Simulation summary

HfZrGa3Bi (Cmcm), (010) surface | r2SCAN | surface energy γ: 0.58 J m⁻²
Ca4Bi2Se (Pbam) | r²SCAN+rVV10 | mass density: 4.75 g cm⁻³ | decomposition energy (negative if stable): 91 meV/atom | atomisation energy per atom: 3.71 eV atom⁻¹
TiSi2-type titanium digermanide, (101) surface plane | r2SCAN | surface energy γ: 1.43 J m⁻²
Ca2NdMg4Ge4 (C2/m), (10-1) surface plane | r2SCAN | surface energy γ: 0.68 J m⁻²
Na3Tb5Cl18 (P-6) | r²SCAN+rVV10 | mass density: 4.26 g cm⁻³ | decomposition energy (negative if stable): 9 meV/atom
NaLa (P-3m1) | r2SCAN | particle elongation (Gibbs–Wulff construction): 1 | flatness of the minimum-surface-energy crystal shape: 2.27 | largest {hkl} Wulff area fraction: 52 % | sphericity of the equilibrium crystal shape: 0.80 | relative area of the {0001} form in the equilibrium morphology: 52 %
cubic perovskite cesium magnesium trichloride | HSE06 | calculated energy gap: 5.61 eV [lab value: CsMgCl3 (P63/mmc): band gap 8.5 eV]
AuIn (Cmcm), (110) surface plane | r²SCAN+rVV10 | E_vac − E_F: 4.19 eV